Computed values

compound; space group; system; method; remark; result; expt.
CuSrLiClF5; P1; -; hybrid DFT (HSE06); -; cell volume per atom 14.6 Å^3/atom; -
ordered Mg0.75Hg0.25S; P-43m; -; GAM; -; "directionally averaged hole effective mass (harmonic mean) 0.614 m_0; G_VRH 21.38 GPa; aggregate Young's modulus Y (VRH) 56.37 GPa; C11 67.90 GPa; C12 43.69 GPa"; -
MgBa3O4; Cmmm; -; rigid-ion Morse (force field); -; B0 56 GPa; -
Hg6SeS5; P1; -; r2SCAN+D3(BJ); -; cell volume per atom 24.5 Å^3/atom; -
CoRu2Cu; P4/mmm; -; optB86b-vdW; -; "N(E) within ~0.4 eV of EF 1.311 states/eV per atom; spin polarization around the Fermi energy -8.62 %; maximum spin magnetic moment on a single atom 0.666 μ_B"; -
Ta3NbMo2C6; P3m1; -; PET-OMAD-S (machine-learned potential); -; frequency of the lowest Γ-point optical mode (negative values denote imaginary frequencies) 69.43 cm⁻¹; -
SrSi; R-3m; cell parameters taken from SrAl; DFT (r2SCAN); doubtful; c-axis Drude plasma frequency 1.380 eV; -
GaInZnSe3Te; P1; -; DFT (r2SCAN); -; directionally averaged hole effective mass (harmonic mean) 0.328 m_0; -
TiSiO4; I-4; -; rSCAN; -; cell volume per atom 20.5 Å^3/atom; -
VTl2F4; I4/mmm; +0.8% biaxial strain in the (001) plane; DFT (r2SCAN); -; "lattice parameter along the a axis 4.166 angstrom; unit-cell edge length c 13.89 angstrom; ρ 7.380 g cm⁻³; avg. NN distance rNN 2.277 angstrom; minimum distance from V to its nearest neighbors 2.061 angstrom; distance from V to its farthest first-shell neighbor 2.083 angstrom"; -
AlTlO2; P63/mmc; -; PET-OMAD-S (machine-learned potential); -; cell volume per atom 12.6 Å^3/atom; AlTlO2 (R-3m): volume = 14.90 Å³/atom (diffraction)
NbNa3Se4; I-43m; -; DFT-LDA; -; directionally averaged hole effective mass (harmonic mean) 0.553 m_0; -